Simulation summary

At the r2SCAN level, the (001) surface of CaRhSn2 (Cmcm) (14.9 Å film) (remark: doubtful) shows an electronic density of states near the Fermi level (within about 0.2 eV) of 0.413 states/eV per atom.
According to LDA, a substitutional O impurity at the N site (O_N) (next to 4 B) in AlBN2 (C222) (under +3% of biaxial strain in the (110) plane ({100} on the underlying cubic axes), 1 in 16) (remark: doubtful) has a total spin moment ms of the cell of 0.000 μB and a highest spin magnetic moment among all atomic sites of 0.000 μB.
According to GAM, Pb5SSe2Te2 (I4mm) (remark: doubtful: it includes the strain energy of another functional's geometry) has a formation enthalpy of -0.32 eV/atom.
According to HSE06, a substitutional Te impurity at the As site (Te_As) in Li4BaAs2 (R-3m) (1 in 14) has a calculated widest gap in the density of states around EF of 1.254 eV and a calculated HOMO-LUMO energy gap ΔEHL of 0.000 eV.
At the GAM level, a (100)-oriented surface of YPd3Au4 (Immm) (9.9 Å film) shows an electronic density of states near the Fermi level (within about 0.2 eV) of 0.367 states/eV per atom.
According to HISS, a substitutional Zr impurity at the Ti site (Zr_Ti) (next to 4 Co, 6 Ti and 4 W) in Ti4WCo3 (P4/mmm) (1 in 16) has an electronic density of states near the Fermi level (within about 0.4 eV) of 0.567 states/eV per atom.
At the HSE06 level, a (001) film of BaIrAs2 (about 11 Å thick (on the ordered crystal's own axes), with Co for the outermost Ir) shows an E_vac − EF of 3.37 eV.
At the MS-PBEl level, a sheet of LaH2I (P-3m1) (1 layer) shows an electron effective mass m* of 1.35 m₀.
At the r2SCAN level, a substitutional Fe impurity at the In site (Fe_In) (site 4 of 4) in In6NP5 (Pmm2) (1 in 12) (remark: doubtful: the moment doesn't fit the electron count, so bands are partly filled on this k-mesh) shows a calculated HOMO-LUMO energy gap ΔEHL of 0.000 eV.
According to PET-MAD-S 1.6 (machine-learned potential), Na2Pb2S3 (C2/m) has a bulk modulus B of 25 GPa.
According to HSE06, a (001) film of Mg2Pd2Ga3 (about 12 Å thick (on the ordered crystal's own axes), with Al for the outermost Ga) has an E_vac − EF of 3.79 eV.
At the HSE06 level, the (0001) surface of NiAl6 (R-3) (11.2 Å film) (remark: doubtful) shows an electronic density of states near the Fermi level (within about 0.2 eV) of 0.288 states/eV per atom.
According to HSE12, a (101)-oriented surface of bismuth niobate (I4_1/a) (9.6 Å film) has a calculated E_gap of 4.75 eV. Experiment gives bulk BiNbO4 (phase not stated) a band gap of 3.5 eV.
According to PBEsol, the neutral Y vacancy (V_Y) in YSc7 (Fm-3m) (32-atom cell, Y-rich) has a defect formation enthalpy ΔHf of 1.99 eV.
At the PBEsol level, the neutral Nb vacancy (V_Nb) in NbIrCo2 (P4/mmm) (32-atom cell) shows an electronic density of states near the Fermi level (within about 0.4 eV) of 1.089 states/eV per atom.
At the PBEsol level, the (110) surface of MnPd2Sn (Fm-3m) (8.9 Å film) (remark: doubtful) shows a spin polarization near the Fermi level of -27.13 %.
At the PBEsol level, Cr substituting for Cu in Cu2NiZnTe4 (I-42m) (1 in 8) (remark: doubtful) shows a total spin moment ms of the cell of 2.748 μB.
According to LDA, a (100)-oriented surface of YSc4AlN6 (C2/m) (4.7 Å film) (remark: doubtful: it includes the strain energy of another functional's geometry) has a surface energy γ of 3.33 J/m^2.
At the PET-MAD-S 1.6 (machine-learned potential) level, SrPtZn (P4/nmm) shows an elastic constant C44 of 35.26 GPa, a Hill-averaged Poisson ratio of 0.312, a longitudinal sound velocity vl (polycrystalline) of 3.241 km/s, a transverse acoustic velocity vT in polycrystalline form of 1.695 km/s and an elastic Debye temperature θD of 198.5 K.
At the r2SCAN level, a (11-20)-oriented surface of TiNb3C2As2 (P3m1) (8.2 Å film) shows a surface energy γ of 2.38 J/m^2.
At the PBEsol level, the (010) surface of BaCaCdPAs (Cmc21) (8.6 Å film) shows a calculated E_gap of 0.60 eV.
According to PBEsol+U, a (100)-oriented surface of VAlO3 (P2_1/m) (4.9 Å film) (remark: not the ground state) has a highest spin magnetic moment among all atomic sites of 1.971 μB.
At the HSE06 level, a substitutional Ba impurity at the La site (Ba_La) (6-fold site) in La4Ti3O12 (R-3) (1 in 12) (remark: doubtful: the k-mesh, or the interpolation on it, may be too coarse) shows a calculated widest gap in the density of states around EF of 4.639 eV. In the lab, undoped La4Ti3O12 (R-3) shows a band gap of 3.95 eV (powder, diffuse reflectance onset).
According to PET-MAD-S 1.6 (machine-learned potential), TaW3Mo (Fmm2) has a bulk modulus B of 209 GPa.